First-principles data

compound; space group; system; theory; cell volume per atom [Å³/atom]; experiment
ZnGaAlO4; Imma; under biaxial strain of +1.5% in the (100) plane; DFT (PBEsol); 10.1; -
Ba3PbS4; Pm-3m; -; MACE-MPA-0 (machine-learned potential); 32.0; -
GaAlNSb; P3m1; -; PET-MAD-S 1.6 (machine-learned potential); 18.7; -
TiWCN; P3m1; -; DFT (PBEsol); 10.0; -
Ge2OF5; C2/m; -; DFT-LDA; 11.0; -
hexagonal BaTiO3; -; -; DFT (PBE); 13.5; volume = 13.21 Å³/atom (296 K, diffraction)
hcp Ti; -; -; revTPSS; 16.8; volume = 17.66 Å³/atom (diffraction)
Sc3TaO7; Cmmm; -; MACE-MPA-0+D3(BJ) (machine-learned potential); 11.8; -
HfSiC2; P63mc; +0.8% biaxial strain in the (0001) plane; DFT (PBEsol); 13.1; -
ordered Hf0.5Zr0.5S2; P1; -; PET-OMat-S+D3(BJ) (machine-learned potential); 21.7; -
MgZn3O4; P3m1; -1% uniaxial strain along [0001]; rigid-ion Morse (force field); 11.7; -
Co3IrCr3C7; Cmcm; -; DFT (PBE); 9.6; -
GaTaSe4; P2/m; -; rev-vdW-DF2; 23.8; -
Ni2Zn2SbAs; P4mm; -1.5% uniaxial strain along [001]; PET-OMat-S (machine-learned potential); 15.2; -
CuAu-ordered Ga0.5Al0.5As; P-4m2; under biaxial strain of +2% in the (001) plane; DFT (PBEsol); 23.4; -
Cd8SnSiGe2; I4/mmm; -; r2SCAN meta-GGA; 23.8; -
CsO; Immm; under biaxial strain of +2% in the (100) plane; vdW-DF-C09; 24.6; unstrained CsO (Immm): volume = 26.11 Å³/atom (diffraction)
TiTa2Nb2Ru5; P4/mmm; at 2.5 GPa; SevenNet-0 (machine-learned potential); 15.7; -
CrBr2; P-3m1; P = 3 GPa; DFT-LDA; 21.8; -
ordered Ge0.5Si0.5O2; I-4; under biaxial strain of -1.2% in the (110) plane; DFT (PBEsol); 15.2; -
Fe3Pt4Ni5; Amm2; under biaxial strain of +3% in the (010) plane; DFT (PBEsol); 12.8; -
ordered Sn0.3Ge0.4Si0.3; Cm; under biaxial strain of +1% in the (11-20) plane; vdW-DF-C09; 26.2; -
zincblende CdTe; F-43m; -; RPBE+U+SOC; 38.0; volume = 34.01 Å³/atom (diffraction)
Ag2CuSn; Pmn21; P = 10 GPa; DFT (PBEsol); 15.6; -